DFT results

Q: What does HSE06 hybrid DFT give for Zr2SSe2Te (P3m1) (on the lattice of Ge2SSe2Te)?
A: The electronic density of states near the Fermi level (within about 0.2 eV) is 0.207 states/eV per atom.

Q: What does HSE06+D3(BJ) give for Ga₂Te₅ (#36)?
A: The computed band-gap energy is 1.10 eV.
Measurements on Ga2Te5 (I4/m) find a smallest direct gap of 1.36 eV (film, optical absorption corrected for scattering).

Task: estimate the r2SCAN meta-GGA result for MgZnGeSiP₄ (#82).
Answer: static relative permittivity 11.1

Q: What does DFT-LDA give for KScS2 (P-3m1)?
A: The G_VRH is 35.63 GPa, the Hill-averaged Young's modulus is 89.69 GPa, the elastic constant C11 is 111.1 GPa, the elastic constant C12 is 39.51 GPa and the elastic constant C13 is 32.25 GPa.

Task: estimate the HSE06 hybrid DFT result for HfZrTi2N2 (Pm).
Answer: electronic density of states near the Fermi level (within about 0.2 eV) 0.343 states/eV per atom

Q: What does HSE06+D3 give for β-InSe (P63/mmc) (-1% uniaxial strain along [1-100])?
A: The computed direct gap Eg,dir is 1.344 eV, the E_strain is 0.607 meV/atom and the uniaxial stress (tension positive) is -0.613 GPa.
In experiments on unstrained InSe (P63/mmc), the band gap is 1.34 eV (single crystal, 17 K, optical absorption edge).

Q: What does DFT (PBEsol) give for wolframite-type MgMoO₄?
A: The average electron effective mass is 1.78 m₀.

Q: What does r2SCAN meta-GGA give for Ba₃InN (#221)?
A: The V/N is 34.8 Å3/atom.

Q: What does DFT (PBEsol) give for MgZrCu₄ (#216)?
A: The lowest zone-centre optic mode frequency (negative when imaginary) is 114.9 cm^-1.

Task: estimate the SCAN result for gamma-MgH₂ (relaxed from Pca21) (remark: doubtful: it includes the strain energy of another functional's geometry).
Answer: relative energy (rutile phase = 0) 2.01 meV/atom

Q: What does HSE06 hybrid DFT give for NaNbO₂ (#160)?
A: The computed band-gap energy is 2.28 eV.

Task: estimate the r2SCAN meta-GGA result for wurtz-kesterite Cu₂ZnSiS₄ (+2% strain applied along the [100] axis).
Answer: static relative permittivity 8.9

Q: What does HSE06 hybrid DFT give for Pb₆CdTe₇ (#139)?
A: The V/N is 33.8 Å3/atom.

Q: What does HSE06 hybrid DFT give for Ga₃AlNAs₃ (#25)?
A: The computed band-gap energy is 0.80 eV.

Q: What does PET-MAD-S 1.6 (machine-learned potential) give for GaAl₂BAs₄ (#156)?
A: The elastic constant C44 is 41.54 GPa, the Hill-averaged Poisson ratio is 0.241, the empirically estimated Vickers hardness is 7.372 GPa, the longitudinal sound speed in the polycrystalline material is 5.714 km s⁻¹, the polycrystalline transverse sound velocity is 3.340 km s⁻¹ and the θD from the mean sound velocity is 402.3 K.

Q: What does r2SCAN meta-GGA give for MgScZn₄ (#47)?
A: The lowest zone-centre optic mode frequency (negative when imaginary) is 81.69 cm^-1.